revPBE run on BiWI (space group P-6m2, no. 187), at 2 GPa finished: average DOS within approximately ±0.2 eV of the Fermi level = 0.907 states/eV per atom
DFT-PBE run on rock-salt lanthanum monophosphide, +2.4% biaxial strain in the (001) plane, other dimensions held finished: wavenumber of the lowest-lying optical phonon at the Brillouin zone centre (negative if imaginary) = 118.2 cm-1
RPBE run on NbHfC2 (space group P4/mmm, no. 123) finished: wavenumber of the lowest-lying optical phonon at the Brillouin zone centre (negative if imaginary) = 180.1 cm-1
EAM (force field) run on L10 FeNi, at 9 GPa finished: average volume per atom = 10.7 Å³/atom [experiment: FeNi (P4/mmm) at ambient pressure: volume 11.49 Å³/atom (diffraction)]
DFT (r2SCAN) run on Cu2Co2PtIr (space group P3m1, no. 156), +1.5% uniaxial strain along [0001] finished: magnetic moment = 0.77 Bohr magnetons per atom
GW (G₀W₀@LDA) run on w-BN (space group P63mc) finished: theoretical direct band gap = 10.20 eV [experiment: BN (hexagonal (h-BN), P63/mmc): smallest direct gap 6.4 eV (film, 300 K, photocurrent spectroscopy)]
DFT-PBE run on ordered Sr0.5Ca0.5F2 (space group R-3m, no. 166) finished: wavenumber of the lowest-lying optical phonon at the Brillouin zone centre (negative if imaginary) = 112.6 cm-1
DFT-PBE run on Nb6CN2 (space group P312) finished: average DOS within approximately ±0.2 eV of the Fermi level = 0.330 states/eV per atom
DFT-PBE run on CsCl-type ruthenium monosilicide (space group Pm-3m, no. 221), -3% uniaxial strain along [110] (remark: without LO-TO splitting) finished: highest-frequency Γ mode without LO–TO splitting = 284 cm-1
DFT-PBE run on NbTaLi2O6 (space group P4/m, no. 83) finished: lattice parameter along the a axis = 5.419 Å, c-axis length = 3.941 Å, density = 5.506 g cm⁻³, mean nearest-neighbour (NN) spacing = 2.065 Å
DFT (r2SCAN) run on CoO2 (cobalt(IV) oxide), nanosheet, +0.8% uniaxial strain in its plane, at right angles to a shortest lattice vector finished: magnetic moment = 0.33 Bohr magnetons per atom
DFT (LDA) run on ordered Si2.5Ge0.5N4 (space group Pm, no. 6), +1.5% uniaxial strain along [100] (remark: doubtful) finished: electron effective mass m* = 0.71 m0
SevenNet-l3i5 (machine-learned potential) run on Ge3Bi2Se3Te3 (space group C2/m, no. 12) finished: bulk modulus B = 43 GPa
DFT (r2SCAN) run on calcite-type GaBO3 (space group R-3c), +2.4% biaxial strain in the (0001) plane finished: mean biaxial stress (tension positive) = 11.96 GPa
DFT-PBE run on CsH2SbO4 (space group P2_1, no. 4) finished: ΔH_f = -1.28 eV/atom
DFT-PBEsol run on Co3ZnC (space group Pm-3m, no. 221), spins ferromagnetic finished: lattice parameter along the a axis = 3.696 Å, density = 8.362 g cm⁻³, mean nearest-neighbour (NN) spacing = 2.001 Å
DFT-PBEsol run on Sc2GaAlN4 (space group Imm2), +1% uniaxial strain along [010] finished: average volume per atom = 10.2 Å³/atom
WC run on L10 CuNi finished: mean Fermi speed = 2.875 10⁵ m/s
SevenNet-l3i5 (machine-learned potential) run on NbRuN2 (space group P4/mmm, no. 123) (remark: doubtful: the cell is unstable against strain in DFT) finished: C11 = 242.6 GPa, C12 = 264.4 GPa, C13 = 190.2 GPa, C33 = 520.7 GPa, C44 = -29.10 GPa
DFT-PBEsol run on PtS2, sheet, on the lattice of PtSe2 finished: ionization potential = 6.22 eV
DFT (LDA) run on ordered Sn0.5Si0.5O2 (space group C2, no. 5), -0.8% uniaxial strain along [010] finished: theoretical bandgap = 2.77 eV
DFT-PBE run on ordered NiS0.5Se0.5 (space group P-6m2, no. 187), at 1.5 GPa finished: average DOS within approximately ±0.2 eV of the Fermi level = 0.617 states/eV per atom, mean Fermi speed = 3.815 10⁵ m/s
DFT (LDA) run on SnPbO2 (space group Cmc2_1, no. 36) finished: electron effective mass m* = 0.25 m0
DFT-PBEsol run on HfSiO4 (space group C2), on the lattice of TiSiO4 finished: mean nearest-neighbour (NN) spacing = 1.696 Å, ⟨d_NN⟩ (Hf site, 4-fold coordination) = 1.925 Å